Calculated properties

| formula | space group | case | theory | remark | result | expt. |
|---|---|---|---|---|---|---|
| Al4Ba | I4/mmm | - | r²SCAN+D4 | - | volume 23 Å³ per atom | - |
| Cr5Na7O12 | C2/m | - | r2SCAN | - | largest spin moment on one atom 2.920 μB | - |
| Ni6PdMn | P4/mmm | - | MACE-MPA-0 (machine-learned potential) | - | elastic constant C44 118.1 GPa; Poisson's ratio (Hill average) 0.292; longitudinal speed of sound in a polycrystal 5.776 km/s; transverse speed of sound in a polycrystal 3.128 km/s; elastic Debye temperature 456.8 K | - |
| PdCo4Fe5 | P4/mmm | -1% isotropic strain within the (001) plane | EAM (force field) | doubtful: it relaxed to a cell whose proportions differ from the given one's by over 8% | volume 12 Å³ per atom | - |
| anatase-type tin dioxide | I41/amd | -3% isotropic strain within the (100) plane | PBEsol | - | calculated band gap 1.9 eV | unstrained SnO2 (P42/mnm): band gap 3.6 eV (bulk) |
| Ga4TeSeS2 | Pm | - | LDA | - | mean electron effective mass 0.35 electron masses | - |
| 19H-silicon carbide | - | (11-20)-plane biaxial strain: +2.25%, cell clamped out of plane | PBEsol | - | hole mass (harmonic mean over directions) 0.700 m_e; energy relative to the unstrained cell 18.00 meV/atom; mean in-plane stress, positive in tension 11.94 GPa | unstrained SiC (phase not stated): hole mass 1 m_e (mean value) |
| niobium oxide diiodide | C2 | uniaxially strained by -3% along [001], zero transverse strain | PBE+D3(BJ) | - | energy relative to the unstrained cell 7.527 meV/atom; uniaxial stress, positive in tension -3.108 GPa | - |
| Ga5AlN3Sb3 | Pm | +2% biaxial strain in the (010) plane, other dimensions held | MACE-MPA-0 (machine-learned potential) | - | energy relative to the unstrained cell 2.912 meV/atom; mean in-plane stress, positive in tension 0.975 GPa | - |
| tin ditelluride | P-3m1 | - | PBE+D3(BJ) | - | volume 30 Å³ per atom | - |
| VGaY2O7 | Cm | -0.75% uniaxial strain parallel to [010] | PBEsol | doubtful | mean electron effective mass 3.77 electron masses | - |
| Sn5CdO6 | Cm | +0.75% uniaxial strain parallel to [100] | PBE+D3(BJ) | - | longest distance from O to its first shell of neighbours 2.336 Å; mean transverse strain -0.102 % | - |
| trititanium aluminide | P63/mmc | - | r2SCAN | - | formation energy -0.3 eV per atom | formation enthalpy -96 kJ/mol |
| Al6Ti2Ta | C222 | P = 20 GPa | PET-MAD-S 1.6 (machine-learned potential) | - | volume 14 Å³ per atom | - |
| beta-zirconium | - | - | rev-vdW-DF2 | doubtful: it includes the strain energy of another functional's geometry | energy relative to the P6/mmm structure 79.97 meV/atom | - |
| SnAl2Ga2O8 | C2/m | - | r2SCAN | - | volume 11 Å³ per atom | - |
| AlInN2 | Pmn21 | (001)-plane biaxial strain: +3%, cell clamped out of plane | PBE | - | mean distance to the nearest neighbour 1.999 Å; shortest distance from In to its first shell of neighbours 2.186 Å; longest distance from In to its first shell of neighbours 2.252 Å | - |
| Al3B3N5P | Amm2 | - | rev-vdW-DF2 | - | formation energy -0.5 eV per atom | - |
| TiCsBr3 | P63/mmc | uniaxially strained by +3% along [1-100], zero transverse strain | PBE | - | mean distance to the nearest neighbour 2.922 Å; shortest distance from Cs to its first shell of neighbours 3.864 Å; longest distance from Cs to its first shell of neighbours 4.102 Å | - |
| rock-salt indium nitride | Fm-3m | - | revPBE+D3(BJ) | - | volume 13 Å³ per atom | InN (P63mc): volume 15.39 Å³/atom (diffraction) |
| VZrS4 | P-6m2 | (0001)-plane biaxial strain: +1%, cell clamped out of plane | PBE+D3(BJ) | - | calculated band gap 0.0 eV | - |
| Fe2SnBi3O8 | Ama2 | - | PBE+U | - | formation energy -1.6 eV per atom | - |
| In2PSb | P3m1 | P3m1 atomic arrangement with 38% mixed pairs | r2SCAN | - | formation energy -0.2 eV per atom | - |
| Au2GeS3 | Cc | - | optB88-vdW | - | mean electron effective mass 0.21 electron masses | - |